DFT results

Within HSE06, Cr5Al (C2/m, #12) is found to have a computed band gap of 0.00 eV.

Mo2RhCo (P4/mmm, #123) was studied in PBEsol, where its computed band gap equals 0.00 eV.

Within DD-r2SCANH, GeP2O6F2 (P-3, #147) (using the SnP2O6F2 cell parameters) is found to have a computed band gap of 9.64 eV.

CdCuMg2O4 (Pmm2) was studied in HSE06, where its computed band gap equals 1.55 eV.

Hf4Ru3Zn (P4/mmm, #123) was studied in vdW-DF-cx, where its computed band gap equals 0.00 eV.

Within r2SCAN+D3(BJ), Cl (Cmce, #64) ([100] axis strained uniaxially by +0.75%) is found to have a computed band gap of 2.68 eV.

Within LAK, Sc2S3 (Fddd, #70) ([001] axis strained uniaxially by -1.6%) is found to have a computed band gap of 1.57 eV. In experiments on unstrained Sc2S3 (Fddd), the band gap is 2.78 eV.

SnZnSi2O6 (R3, #146) (using the SnZnGe2O6 cell parameters) was studied in N12-SX, where its computed band gap equals 4.18 eV.

SbVO4 (Cmc2_1, #36) (using the SbNbO4 cell parameters) was studied in HSE06, where its computed band gap equals 3.26 eV.

Within r2SCAN, Al2MoO6 (P-31m, #162) is found to have a computed band gap of 1.95 eV.

ZnHfO3 (R-3) was studied in DD-RSH-CAM, where its computed band gap equals 7.00 eV.

Within LAK, SnIn2GeP4 (Fmm2, #42) is found to have a computed band gap of 0.00 eV.

Within HSE06, YTaN2O (P4mm) (at 5 GPa) is found to have a computed band gap of 1.88 eV. Experiment gives YTaN2O (alloy, Pnma) at ambient pressure a band gap of 2.1 eV (diffuse reflectance).

Within r2SCAN+D3(BJ), Rb3TeO3F3 (R3, #146) (using the Cs3TeO3F3 cell parameters) is found to have a computed band gap of 3.11 eV.

Within HSE12, Rb2AsGeH (P2_1/m, #11) (using the Rb2AsSnH cell parameters) is found to have a computed band gap of 0.63 eV.

Within HSE06@PBE, ordered Ga0.8Al0.2As (I-4, #82) ((001)-plane biaxial strain: +1.5%) is found to have a computed band gap of 1.28 eV. Measurements on Ga0.8Al0.2As (alloy, F-43m) find a band gap of 1.7 eV (film, host layers of quantum well solar cell).

Cd5OTe4 (I-4m2, #119) was studied in r2SCANh, where its computed band gap equals 1.30 eV.

Within r2SCAN, Eu2MnH6 (P-3m1, #164) (remark: doubtful: it relaxed to a cell whose proportions differ from the given one's by over 8%) is found to have a computed band gap of 0.00 eV.

Within rev-vdW-DF2, Cu2MoSe4 (I-42m) (+2.4% shear strain between [100] and [001]) is found to have a computed band gap of 0.82 eV.

Within r2SCAN+D3(BJ), ZrSn2Se6 (P-3m1) (remark: doubtful: two programs disagree under rev-vdW-DF2) is found to have a computed band gap of 0.72 eV.

Within r2SCAN, Sr2CuNiO3Se (P4/nmm, #129) is found to have a computed band gap of 0.00 eV.

Within GAM, DyAgCu3Au (R3m, #160) is found to have a computed band gap of 0.00 eV.

MgY2S3 (P-3m1, #164) was studied in PBEsol+U, where its computed band gap equals 0.00 eV.

Zr2HfWN4 (C2/m, #12) was studied in PBEsol, where its computed band gap equals 0.00 eV.